{"formula": "monoclinic Ge₂SiN₄", "sg": "Cc, No. 9", "case": "neutral silicon antisite on the germanium site (site 2 of 2), cell size N_atoms = 28", "xc": "r2SCAN+D3(BJ)", "computed widest gap in the density of states around E_F [eV]": 3.184, "computed energy gap between occupied and unoccupied states [eV]": 3.184}
{"formula": "cubic Ru₂FeSn(110) surface", "sg": "Fm3̄m, No. 225", "case": "film thickness 6.5 Å", "xc": "PBE", "remark": "doubtful: it includes the strain energy of another functional's geometry", "surface energy [J/m^2]": 1.8}
{"formula": "trigonal ordered Mg₀.₅Zn₀.₅O", "sg": "P3m1, No. 156", "xc": "PBEsol+D3(BJ)", "cell volume per atom [Å^3/atom]": 12}
{"formula": "cubic Ti₄CN₃", "sg": "Pm3̄m, No. 221", "case": "neutral titanium vacancy (next to 2 C and 4 N), cell size N_atoms = 32", "xc": "PBE", "mean density of states in a window of roughly ±0.4 eV centred on E_F [states/eV per atom]": 0.322}
{"formula": "CoNi₃Si₄", "case": "(100) slab, ca. 8 Å thick, in the ordered crystal's own setting", "xc": "LDA", "work function φ [eV]": 5.2}
{"formula": "tetragonal ordered Mo₀.₅W₀.₅O₃", "sg": "P4mm, No. 99", "xc": "PET-OMat-S (machine-learned potential)", "cell volume per atom [Å^3/atom]": 14}
{"formula": "tetragonal ordered InAs₀.₅Sb₀.₅", "sg": "P4̄m2, No. 115", "xc": "PBEsol0", "computed widest gap in the density of states around E_F [eV]": 0.953, "computed energy gap between occupied and unoccupied states [eV]": 0.953, "experiment": "InAs0.5Sb0.5 (alloy, zinc blende, F-43m): band gap 0.11 eV (film, 5 K, magneto-infrared transmission)"}
{"formula": "HfVO₄", "case": "2D sheet", "xc": "PBEsol", "largest local magnetic moment (spin contribution) [μ_B]": 0.995}
{"formula": "trigonal In₂AlP₂As", "sg": "P3m1, No. 156", "xc": "LDA", "computed E_gap [eV]": 0.3}
{"formula": "rhombohedral NbSTe", "sg": "R3m, No. 160", "case": "2D sheet, number of layers: 1", "xc": "PBE+D3(BJ)", "remark": "doubtful", "work function φ [eV]": 5.2}
{"formula": "trigonal HfZr₂N₃", "sg": "P3̄m1, No. 164", "xc": "MACE-MPA-0 (machine-learned potential)", "E_form [eV atom⁻¹]": -1.8}
{"formula": "Mo2S3Se", "sg": "Pm", "case": "neutral Se vacancy, 36-atom cell", "xc": "rVV10", "computed widest gap in the density of states around E_F [eV]": 0.394, "computed energy gap between occupied and unoccupied states [eV]": 0.394, "experiment": "Mo2S3Se (alloy, P63/mmc): optical gap 1.79 eV (1 layer, photoluminescence)"}
{"formula": "HfZrGeTiO8", "sg": "I-4", "case": "Nb substituting for Hf, 1 in 4", "xc": "AM05", "net magnetic moment of the simulation cell (spin only) [μ_B]": 1, "largest local magnetic moment (spin contribution) [μ_B]": 0.727}
{"formula": "CrMnAlSb", "sg": "P21", "case": "(001) surface, 5.0 Å film", "xc": "r2SCAN+rVV10", "computed E_gap [eV]": 0.0}
{"formula": "trigonal Ni₂In₃", "sg": "P3̄m1, No. 164", "xc": "PBEsol", "unit-cell parameter a [Å]": 4.357, "lattice constant c [Å]": 5.273, "experiment": "a = 4.39 Å (experimental value quoted from a crystallographic compilation)"}
{"formula": "monoclinic Na₃SbO₄", "sg": "P2/c, No. 13", "xc": "r2SCAN", "unit-cell parameter a [Å]": 5.764, "b-axis length [Å]": 6.558, "lattice constant c [Å]": 5.420, "angle β between the conventional lattice vectors a and c [deg]": 109.4, "experiment": "a = 5.795, b = 6.595, c = 5.418 Å (diffraction, on the paper's own axes)"}
{"formula": "MnFeB₂", "case": "(100) slab, thickness: approx. 7 Å, indexing: ordered cell, substitution: Ru for outermost Fe", "xc": "r2SCAN", "magnetic moment [μB/atom]": 0.8}
{"formula": "tetragonal La₂Rh₂Cd(100) surface", "sg": "P4/mbm, No. 127", "case": "film thickness 7.6 Å", "xc": "PBEsol", "work function φ [eV]": 2.5}
{"formula": "orthorhombic Y₂AlSi₂(100) surface", "sg": "Immm, No. 71", "case": "film thickness 8.1 Å", "xc": "LDA", "work function φ [eV]": 3.9}
{"formula": "rhombohedral Sb(101̄1) surface", "sg": "R3̄m, No. 166", "case": "film thickness 7.2 Å", "xc": "PBE", "work function φ [eV]": 4.5, "experiment": "Sb (rhombohedral, R-3m): work function 4.55 eV"}
{"formula": "orthorhombic ordered In₀.₆Al₀.₄As", "sg": "Imm2, No. 44", "xc": "PET-OMAD-S+D3(BJ) (machine-learned potential)", "bulk modulus B_0 [GPa]": 64}
{"formula": "hexagonal Cu₂InGaO₄", "sg": "P6̄m2, No. 187", "case": "neutral gallium antisite on the copper site (site 1 of 3), 48-atom cell, μ_i = μ_i(pure element)", "xc": "MACE-MPA-0 (machine-learned potential)", "E_f [eV]": -0.2}
{"formula": "cubic In(110) surface", "sg": "Im3̄m, No. 229", "case": "film thickness 10.7 Å", "xc": "LDA", "work function φ [eV]": 4.0, "experiment": "In (I4/mmm): work function 4.09 eV (polycrystal, photoelectric effect)"}
{"formula": "1T-SnSe₂", "case": "2D sheet, 2 ML", "xc": "HSE06@PBE", "CBM depth below vacuum [eV]": 5.1, "experiment": "SnSe2 (P-3m1): electron affinity 5.18 eV (n-type)"}